Computed values

crystal	space group	case	lab value	method	result
ScN	-	(001) film, about 11 Å thick	-	PBEsol	cell parameter a 3.163 angstrom; mean nearest-neighbour distance 2.188 angstrom; vertical distance between the top and bottom atoms 8.846 angstrom
titanium carbide TiC	P63/mmc, no. 194	-	a = 3.06 Å (hexagonal martensite, deformation-induced martensite); TiC (Fm-3m): density 4.94 g/cm³ (theoretical density)	PBE	cell parameter a 3.615 angstrom; unit cell dimension c 4.292 angstrom; theoretical density 4.095 g/cm3; mean nearest-neighbour distance 2.087 angstrom; minimum interatomic distance 2.087 angstrom
protactinium antimonide PaSb2	-	(100)-oriented film, around 9 Å in thickness	-	PBEsol	cell parameter a 4.283 angstrom; lattice parameter b 8.604 angstrom; mean nearest-neighbour distance 3.013 angstrom; vertical distance between the top and bottom atoms 6.723 angstrom
NiAsP	Pca21, no. 29	-	-	PBEsol	cell parameter a 5.551 angstrom; lattice parameter b 5.555 angstrom; unit cell dimension c 5.552 angstrom
Sn4S5Se3	P1, no. 1	-	-	PBE+D3(BJ)	cell parameter a 3.734 angstrom; lattice parameter b 6.458 angstrom; unit cell dimension c 12.36 angstrom
Ge2STe	Cm	I substituting for S, under -2% of biaxial strain in the (100) plane ({0001} on the underlying hexagonal axes), 25% I	-	PBEsol	cell parameter a 7.955 angstrom; lattice parameter b 3.902 angstrom; unit cell dimension c 6.664 angstrom; ⟨d⟩ from the doped site to its 3 NNs 2.995 angstrom; ΔV/V (per-atom volumes) 10.11 %
TaMoSSe3	P3m1, no. 156	S-site P, 1-in-4 replacement	-	r2SCAN+D3(BJ)	cell parameter a 3.353 angstrom; unit cell dimension c 12.75 angstrom; ⟨d⟩ from the doped site to its 3 NNs 2.431 angstrom; ΔV/V (per-atom volumes) 0.269 %
InGaSeTe	P3m1	-	-	PBE+D3(BJ)	cell parameter a 4.055 angstrom; unit cell dimension c 16.84 angstrom
Ti2HfCN2	P3m1	-	-	r2SCAN	cell parameter a 3.103 angstrom; unit cell dimension c 7.541 angstrom
vanadium gallium germanide V6GaGe	Pm-3, no. 200	-	-	PBEsol	cell parameter a 4.730 angstrom
FeCo2Sn3	Pmma	Ge substituting for Sn (next to 2 Co and 4 Fe), 16.7% Ge	-	PBE	cell parameter a 5.221 angstrom; lattice parameter b 4.193 angstrom; unit cell dimension c 9.198 angstrom; ⟨d⟩ from the doped site to its 6 NNs 2.542 angstrom; ΔV/V (per-atom volumes) -3.447 %
CdZnSSe	P3m1, no. 156	-	-	r2SCAN	cell parameter a 4.041 angstrom; unit cell dimension c 6.782 angstrom
Hg2STe	R3m, no. 160	Te-site Sb, 1-in-7 replacement	-	r2SCAN	cell parameter a 4.403 angstrom; unit cell dimension c 21.89 angstrom; ⟨d⟩ from the doped site to its 4 NNs 2.708 angstrom; ΔV/V (per-atom volumes) -0.423 %
indium gallium scandium nitride In2GaScN4	I-4, no. 82	-	-	PBE	cell parameter a 4.877 angstrom; unit cell dimension c 9.770 angstrom; theoretical density 5.722 g/cm3; mean nearest-neighbour distance 2.052 angstrom; average distance between Sc and its 4 nearest neighbours 2.100 angstrom
cobalt platinum silicide CoPtSi4	R-3m, no. 166	-	-	PBEsol	cell parameter a 3.870 angstrom; unit cell dimension c 19.58 angstrom; theoretical density 7.187 g/cm3; mean nearest-neighbour distance 2.319 angstrom; minimum interatomic distance 2.259 angstrom
InGaPAs	Cm, no. 8	As-site Te (next to 3 Ga and 1 In), doped with 25% tellurium	-	PBE	cell parameter a 13.96 angstrom; lattice parameter b 4.223 angstrom; unit cell dimension c 7.267 angstrom; ⟨d⟩ from the doped site to its 4 NNs 2.791 angstrom; ΔV/V (per-atom volumes) 5.601 %
Ni2GeSi	P21, no. 4	-	-	LDA	cell parameter a 4.546 angstrom; lattice parameter b 4.475 angstrom; unit cell dimension c 4.561 angstrom; theoretical density 7.810 g/cm3; mean nearest-neighbour distance 2.338 angstrom; angle β between the conventional lattice vectors a and c 91.38 deg
AgNO2	Imm2, no. 44	-	a = 3.528, b = 6.172, c = 5.181 Å (diffraction, on the paper's own axes), density 4.453 g/cm³	r2SCAN+D3(BJ)	cell parameter a 3.202 angstrom; lattice parameter b 6.358 angstrom; unit cell dimension c 5.120 angstrom; theoretical density 4.902 g/cm3; mean nearest-neighbour distance 1.503 angstrom; mean interlayer distance 3.179 angstrom
lithium copper iron chloride Li4CuFeCl8	C2/m, no. 12	-	-	PBEsol	cell parameter a 11.30 angstrom; lattice parameter b 4.944 angstrom; unit cell dimension c 10.35 angstrom; angle β between the conventional lattice vectors a and c 117.6 deg
lanthanum aluminum oxide LaAlO3	I4/mcm, no. 140	-	-	PBE	cell parameter a 5.387 angstrom; unit cell dimension c 7.671 angstrom
Sb2SeTe2	P1, no. 1	-	-	r2SCAN+D3(BJ)	cell parameter a 4.196 angstrom; lattice parameter b 7.260 angstrom; unit cell dimension c 10.41 angstrom
PtIn2	Fm-3m	-	a = 6.366 Å (cubic), density 10.94 g/cm³ (damiaoite, given as specific gravity)	PBEsol	cell parameter a 6.373 angstrom; theoretical density 10.90 g/cm3; mean nearest-neighbour distance 2.760 angstrom; minimum interatomic distance 2.760 angstrom
LiSnSb	Cmc21	-	-	PBEsol	cell parameter a 4.249 angstrom; lattice parameter b 10.50 angstrom; unit cell dimension c 6.556 angstrom; theoretical density 5.617 g/cm3; mean nearest-neighbour distance 2.945 angstrom; minimum interatomic distance 2.932 angstrom
CrSiTe3	R-3, no. 148	Te-site I, 1-in-18 replacement	-	PBE+D3(BJ)	cell parameter a 6.763 angstrom; unit cell dimension c 19.85 angstrom; ⟨d⟩ from the doped site to its 3 NNs 2.750 angstrom; ΔV/V (per-atom volumes) 0.129 %